Computed values

- Cd1 In1 O4 Sc1 (space group Imma), uniaxial strain ε = -1.5% along [100]: r2SCAN effective mass of electrons 0.29 m_e
- MgAl2S2Se2 (space group I41md): PBE effective mass of electrons 0.36 m_e
- Ge1 N2 O1 Si1 (space group Cc), uniaxial strain ε = +2% along [100]: PBE effective mass of electrons 0.42 m_e
- Al3 Ga1 N4 (space group Cm), -1.5% equibiaxial strain in (001): PBE effective mass of electrons 0.29 m_e
- CsLiSO (space group P3m1): PBE+SOC effective mass of electrons 0.61 m_e
- Mo1 Se4 Te4 W3 (space group Pmm2), uniaxial strain ε = -2% along [001]: rev-vdW-DF2 effective mass of electrons 0.57 m_e
- S2 Se1 Te1 Zn4 (space group Pmm2): PBE effective mass of electrons 0.13 m_e
- tantala (space group Pmmn), +1.5% equibiaxial strain in (001): PBEsol effective mass of electrons 0.41 m_e
- Li1 Na5 S6 (space group Amm2), +2.4% biaxial strain in (010), no Poisson relaxation: WC effective mass of electrons 0.36 m_e
- Sr3WO6 (space group R-3), on the lattice of Ca3WO6: PBEsol effective mass of electrons 1.20 m_e
- S2 Se1 Zn3 (space group I4̄m2), -1.5% equibiaxial strain in (001): r2SCAN effective mass of electrons 0.17 m_e
- Bi2O2BrI (space group P4mm): LDA effective mass of electrons 0.38 m_e
- Al2 Nb1 S8 Ta1 (space group C2), -1.5% equibiaxial strain in (001): RPBE effective mass of electrons 0.77 m_e
- cadmium thiogallate (space group Fd3̄m), uniaxial strain ε = +1.2% along [001]: mBJ effective mass of electrons 0.49 m_e; vs experiment: unstrained CdGa2S4 (I-4): electron mass 0.21 m_e (single crystal, along c, 10 K, analysis of measured exciton spectra)
- O8 Si1 Sn3 (space group P2/m): PBE effective mass of electrons 0.21 m_e
- monoclinic HfO2 (space group P21/c): PBEsol effective mass of electrons 1.40 m_e
- monoclinic tungsten(VI) oxide (space group P2₁/c), +1.6% biaxial strain in (001), no Poisson relaxation: PBE effective mass of electrons 0.48 m_e; vs experiment: unstrained WO3 (P21/c): electron mass 0.9 m_e (298 K, approximate value)
- platinum ditelluride, two-dimensional (2D) nanosheet, +1.5% uniaxial strain along the shortest lattice vector: PBE (remark: doubtful) effective mass of electrons 0.21 m_e
- hafnium dibromide, two-dimensional (2D) nanosheet: GLLB-SC effective mass of electrons 0.45 m_e
- cristobalite-type boron phosphate, uniaxial strain ε = -0.5% along [100]: PBE+D3(BJ) effective mass of electrons 1.36 m_e
- In1 N6 Sc5 (space group P3̄m1): PBEsol (remark: doubtful: the gap is so narrow that the bands may be inverted) effective mass of electrons 0.32 m_e
- hafnium titanate (space group P4̄m2): PBE (remark: doubtful) effective mass of electrons 1.13 m_e
- Al1 As1 In1 P1 (space group Pmm2): PBEsol effective mass of electrons 0.10 m_e
- S1 Te1 Zn2 (space group R3m), -1.6% equibiaxial strain in (0001): PBE+D3 (remark: doubtful: the gap is so narrow that the bands may be inverted) effective mass of electrons 0.09 m_e
- S1 Se5 Zn6 (space group R3): r2SCAN+D3(BJ) effective mass of electrons 0.14 m_e
- Ge1 O4 Sn1 (space group P6̄m2): PBEsol effective mass of electrons 0.30 m_e
- GeBi2Sb2Te7 (space group P-3m1): GLLB-SC effective mass of electrons 0.13 m_e
- Ge2 Se1 Te1, two-dimensional (2D) nanosheet, biaxial in-plane strain ε = +3%: r2SCAN+rVV10 effective mass of electrons 0.23 m_e
- Al1 Ga1 Sb2 (space group Cm), uniaxial strain ε = +2.4% along [100]: PBE effective mass of electrons 0.05 m_e
- Mg1 S3 Zn2 (space group Pmn2₁): LAK effective mass of electrons 0.25 m_e
- Al1 F6 K1 Rb2 (space group Fm3̄m): mBJ effective mass of electrons 0.59 m_e
- In4Se3S (space group Cm): r2SCAN+D3(BJ) effective mass of electrons 0.13 m_e